First-principles data

Ru2PAs (Pmn21), (100) surface, 8.0 Å film / PET-MAD-S 1.6 (machine-learned potential) / surface energy 1.5 J/m²
MnAl2O4 spinel / MS2 / largest spin moment on one atom 4.411 μB [experiment: ordered moment = 3.91 μB (cubic, for Mn, 4.2 K)]
Ga2AlPAs2 (Imm2) / PET-MAD-S 1.6 (machine-learned potential) / bulk modulus 69 GPa
CsMn2P2 (I4/mmm), barium at the cesium position, 1 of 5 replaced / DFT (PBE) (remark: doubtful: it includes the strain energy of another functional's geometry) / substitution energy -0.8 eV
Tl2FeGeTe4 (I-42m), (100) surface plane, 8.2 Å thick / DFT (PBE) (remark: doubtful: it includes the strain energy of another functional's geometry) / surface energy 0.2 J/m²
W2MoS6, sheet / revPBE / electron affinity 3.9 eV
ordered LiTa0.5Nb0.5O3 (Amm2), neutral niobium on the lithium site, vs. pure elements, 30 atoms/cell / vdW-DF-cx (remark: doubtful: it includes the strain energy of another functional's geometry) / defect formation energy 3.3 eV
SnGe2Sb6S3Te9 (Cm), neutral Te vacancy (site 6 of 6), 42-atom cell, from the pure elements / r2SCAN meta-GGA (remark: doubtful: it includes the strain energy of another functional's geometry) / defect formation energy 1.5 eV
CuAu (C2/m), (010) surface plane, 13.7 Å thick / PET-MAD-S 1.6 (machine-learned potential) / surface energy 1.3 J/m²
α-quartz SiO2, (0001) surface plane, 7.3 Å thick / TPSS (remark: doubtful: it includes the strain energy of another functional's geometry) / surface energy 2.4 J/m² [experiment: SiO2 (quartz, P3121): mean surface energy = 0.78 J/m² (powder)]
RuNiSi4 (P4/mmm), (101) surface plane, 6.4 Å thick / DFT (PBEsol) / surface energy 1.3 J/m²
W3S5Se, neutral W vacancy (next to 4 S and 2 Se) in a sheet, 27-atom cell / DFT (PBEsol) (remark: doubtful) / work function 5.2 eV
CdZn2S3 (I-4m2), neutral O interstitial, 30-atom cell, from the pure elements / DFT (PBEsol) / defect formation energy 0.0 eV
LiAg (P6_3/mmc), (10-10) surface plane, 10.2 Å thick / PW91 / density of states within about 0.2 eV of the Fermi level 0.351 states/eV per atom
CoNi2Si6 (P-3m1), neutral silicon vacancy (next to 1 Co and 3 Ni), cell size N_atoms = 36 / DFT (PBEsol) / mean outward shift of the defect site's first shell of neighbours 0.054 Å / largest shift of a host atom 0.085 Å
t-LaVO4, (110) surface plane, 7.9 Å thick / DFT (PBEsol) / ionization potential 7.2 eV
CdI2-type MgBr2 (P-3m1), indium at the magnesium position, -0.5% equibiaxial strain parallel to (0001), In doping level 11.1% / DFT (PBEsol) (remark: doubtful) / net spin moment of the cell 0.481 μB / largest spin moment on one atom 0.122 μB
Cd8S5Se3 (P3m1), Al substituting for Cd (site 7 of 8), 12.5% Al / DFT (PBE) / computed gap between filled and empty levels 0.000 eV
MnFe (P4/mmm), (110) surface plane, 6.9 Å thick / BLYP (remark: doubtful) / work function 4.4 eV
hexagonal WN (P-6m2), (11-20) surface plane, 5.7 Å thick / PET-MAD-S 1.6 (machine-learned potential) / surface energy 1.9 J/m²
ZrSe3 (P2_1/m), neutral native selenium interstitial, 32-atom host supercell, Zr-rich regime / DFT-LDA (remark: doubtful: it includes the strain energy of another functional's geometry) / defect formation energy 3.1 eV
TaW2 (Fmmm), (001) surface plane, 13.6 Å thick / DFT (PBEsol) / density of states within about 0.2 eV of the Fermi level 0.628 states/eV per atom
Cd3S2Se (Cm), arsenic at the selenium position (site 1 of 2), 1 of 6 replaced / DFT (PBEsol) / substitution energy 2.1 eV
ordered Mg0.2Hg0.8Te (I-4m2) / DFT (PBE) (remark: doubtful: it includes the strain energy of another functional's geometry) / energy of formation -0.3 eV per atom
ordered Ga0.75Al0.25N (Pm), cadmium at the gallium position (site 2 of 3), 1 of 12 replaced / DFT (PBE) (remark: doubtful: the moment doesn't fit the electron count, so bands are partly filled on this k-mesh) / computed widest gap near the Fermi level 2.090 eV / computed gap between filled and empty levels 0.000 eV [experiment: Ga0.75Al0.25N (alloy, P63mc): band gap = 3.95 eV (film, 106 nm, 300 K, spectroscopic ellipsometry)]
ordered Ba0.5Sr0.5F2 (Pmn2_1) / DFT (PBE) / energy of formation -3.8 eV per atom
TiSi3C4 (P3m1), (11-20) surface, 4.7 Å film / DFT (PBEsol) / surface energy 2.6 J/m²
trigonal Te, (10-11) surface plane, 11.6 Å thick / r2SCAN meta-GGA / work function 5.3 eV [experiment: Te (P3121): work function = 4.95 eV]
ordered YTa0.5Nb0.5O4 (C2), neutral oxygen vacancy (site 3 of 4), vs. pure elements, 24 atoms/cell / MACE-MPA-0 (machine-learned potential) / defect formation energy 6.2 eV
TaWS2Se2 (P3m1), neutral sulfur vacancy (next to 3 W), vs. pure elements, 24 atoms/cell / DFT (PBE) (remark: doubtful: it includes the strain energy of another functional's geometry) / defect formation energy 3.4 eV
HfWC (P3m1) / SevenNet-0 (machine-learned potential) / volume 14 Å³ per atom
chalcopyrite CuInS2, germanium at the indium position, 1 of 8 replaced / DFT (PBEsol) / computed gap between filled and empty levels 0.000 eV